formula, space group, case, functional, result, measured
C15 Pt2Ca, Fd-3m, -, "phonons alone in r2SCAN, at 300 K", 300 K mean free path of conduction electrons 5.2 nm, -
1H-AlCaSi, -, -, DFT (r2SCAN), "lowest of the three principal plasma energies 3.56 eV; total solar absorptance of a smooth, flat surface 55 %; plasmonic figure of merit −ε′/ε″ at 300 nm 0.41; reflectance at 300 nm 57 %; daylight transmittance at a film thickness of 10 nm 43 %; polarised reflectance contrast ΔR at 300 nm 25 points", -
tetragonal ZnCaSb2, P4/nmm, -, r2SCAN+rVV10, computed Eg 0.00 eV, -
rock-salt NbC, Fm-3m, -, linear response in r2SCAN, λep (r2SCAN) 1.00, electron–phonon coupling constant = 0.61
orthorhombic RuCa2O4, Cmce, -, DFT (r2SCAN), atomic volume 12.4 Å³ per atom, RuCa2O4 (Pbca): volume = 12.69 Å³/atom (diffraction)
tetragonal AgLuS2, I41md, -, DFT (r2SCAN), D_calc 6.85 g/cc; energy relative to competing phases 22 meV/atom; E_coh 4.77 eV atom⁻¹, -
hexagonal AlB, P63/mmc, -, r2SCAN+rVV10, computed Eg 0.00 eV, -
monoclinic GaBiO3, Cm, -, DFT (PBEsol), net magnetization 0.00 μ_B/atom, -
trigonal Li5S2Br, P3m1, -, DFT (r2SCAN), E_f -1.53 eV atom⁻¹, -
trigonal Na2MgC2O6, P-3, -, DFT (r2SCAN), E_f -1.98 eV atom⁻¹, -
monoclinic BIO2F2, Cc, -, r2SCAN+D4, net magnetization 0.00 μ_B/atom, -
tetragonal BiAgRb2Br6, I4/m, element: Rb, "PET-MAD, harmonic (on a structure that the potential relaxed and DFT didn't)", "MLIP-predicted lowest ω_opt(Γ) (< 0 if imaginary) 4 cm⁻¹; maximum phonon frequency at Γ from a machine-learned interatomic potential (no NAC) 168 cm⁻¹; lowest phonon frequency at cell-doubling wavevectors from a machine-learning potential (negative if imaginary) -10 cm⁻¹; frequency of the most unstable phonon mode with a machine-learned interatomic potential (negative, or 0 if all modes are stable) -10 cm⁻¹; highest phonon frequency from a machine-learned interatomic potential 174 cm⁻¹", -
tetragonal SnCaCs2H6, P4mm, -, "r2SCAN with independent particles and r2SCAN's gap, where absorption reaches 1 per μm", optical absorption edge taken at α = 1 μm⁻¹ 0.62 eV, -
KTaMo2O9, Cm, -, DFT (r2SCAN), atomic volume 14.6 Å³ per atom, -
trigonal Mg2GePBr5, P3m1, -, r2SCAN+rVV10, E_f -1.22 eV atom⁻¹, -
orthorhombic NiK2Se2, Immm, -, r2SCAN+rVV10, pressure coefficient of the mean refractive index 9.76 10⁻³ per GPa; max. stress optical coefficient (SOC) 44.8 per TPa; maximum acousto-optic figure of merit M2 for longitudinal waves 37.64 10⁻¹⁵ s³/kg; largest Brillouin scattering figure of merit n⁷p²/ρv 1287.1 10⁻⁹ m² s/kg, -
tetragonal Th2N2ClF, P4mm, -, r2SCAN+rVV10, atomic volume 17.9 Å³ per atom, -
cubic AlV6Ge, Pm-3, -, DFT (r2SCAN), net magnetization 0.30 μ_B/atom, -
rhombohedral Ti4InN3, R-3m, -, DFT (r2SCAN), current spin polarization (I_maj − I_min)/(I_maj + I_min) 0.0 %; lowest Drude plasma frequency in any crystal direction 2.09 eV; largest principal plasma frequency 2.82 eV; electron mean free path–resistivity product λρ_0 23.8 10⁻¹⁶ Ω m²; (ρλ)_min (best transport axis) 21.0 10⁻¹⁶ Ω m²; ρλ along the worst axis 32.1 10⁻¹⁶ Ω m², -
cubic BaRa3I8, Pm-3m, -, r2SCAN+rVV10, static k value 7.3, -
trigonal PtBiSe, P3m1, -, r2SCAN+rVV10, net magnetization 0.00 μ_B/atom, -
orthorhombic Re2Lu5C7, Cmmm, -, DFT (PBEsol), full-QHA αV/3 at 300 K (PBEsol) 6.3 ppm/°C; PBEsol percentage of the other modes' thermal expansion cancelled at 300 K by phonons that stiffen on expansion 0.0 %, -
rhombohedral HfScN2, R-3m, -, PBEsol with the coupling to phonons, γ 2.91 mJ/(mol K²), -
cubic Ir7Ca4As6, Im-3m, -, DFT (PBEsol), full-QHA αV/3 at 300 K (PBEsol) 11.1 ppm/°C; PBEsol percentage of the other modes' thermal expansion cancelled at 300 K by phonons that stiffen on expansion 0.0 %, -